Ca3Ag2Si (P4/mmm) | HSE | formation energy: -0.27 eV/atom
Mg2Au3Sb (P-3m1) | vdW-DF-cx | volume: 19.1 Å³/atom
LuCuOS (Cmme) | r²SCAN+D3(BJ) | volume: 15.2 Å³/atom
rock-salt NaCl | MVS | theoretical band gap: 6.71 eV; vs experiment: band gap 8.5 eV
SrLaAgSe3 (Cmcm) | PET-OMAD-S (machine-learned potential) | formation energy: -1.52 eV/atom
B3AlSb4 (Pm) | r²SCAN | lowest optical phonon at the zone centre (negative if imaginary): 18.30 cm⁻¹
SrHOI (P63mc), (0001) in-plane biaxial strain of -3% | r²SCAN | strain normal to the (0001) plane: 1.627 %
SbNS2F6 (C2/m), under an applied pressure of 3 GPa | DD-PBE0 | theoretical smallest direct gap: 4.694 eV
Ag2PbCl4 (C2/m) | WC | theoretical band gap: 2.58 eV
Cr3Si-type Mo3Sn, (110) in-plane biaxial strain of -1.6% | GGA-PBEsol | volume: 15.9 Å³/atom
NaAgLiRhH6 (F-43m) | GGA-PBEsol | volume: 8.6 Å³/atom
MoV (Pm-3m) | DFT-LDA | volume: 13.7 Å³/atom
NaBa4CuC2O10 (I-42m), at 3 GPa | GGA-PBEsol | static dielectric constant: 14.0
TiPt4Al3 (P4/mmm), in the TiRh4Al3 lattice | r²SCAN | theoretical band gap: 0.00 eV
Mg3Y3RhSi2 (P-62m) | optB88-vdW (remark: doubtful: it includes the strain energy of another functional's geometry) | formation energy: -0.69 eV/atom
Al4AsSb3 (I-42m) | GGA-PBEsol | lowest optical phonon at the zone centre (negative if imaginary): 66.99 cm⁻¹
Ag4SiGeSe6 (Cm), on the lattice of Ag4SiGeS6 | GGA-PBEsol | lowest optical phonon at the zone centre (negative if imaginary): -32.34 cm⁻¹
AlInGaBAs4 (Pm) | GGA-PBEsol (remark: without LO-TO splitting) | highest zone-center phonon frequency: 571 cm-1
Mn2Bi (P4/nmm) | r²SCAN (remark: not the ground state) | density: 8.721 g/cm³ | lattice constant a: 4.135 Å
InGa2AlSb4 (R3m) | PET-MAD-S 1.6 (machine-learned potential) | volume: 30.6 Å³/atom
VTa2 (I4/mmm) | vdW-DF3-opt1 | density of states within about 0.2 eV of the Fermi level: 1.515 states/eV per atom | mean Fermi velocity: 4.025 10⁵ m/s
chalcopyrite magnesium silicon diphosphide, +2% uniaxial deformation along [110], cell otherwise fixed | HSE | theoretical band gap: 1.99 eV; vs experiment: unstrained MgSiP2 (chalcopyrite, I-42d): band gap 2.34 eV (UV-vis-NIR transmittance)
Sn3SeS5 (R3), -1.5% uniaxial strain along [11-20] | GW (G₀W₀@r²SCAN) | theoretical band gap: 2.25 eV
ZnPtO3 (R3c) | GGA-PBEsol | volume: 10.5 Å³/atom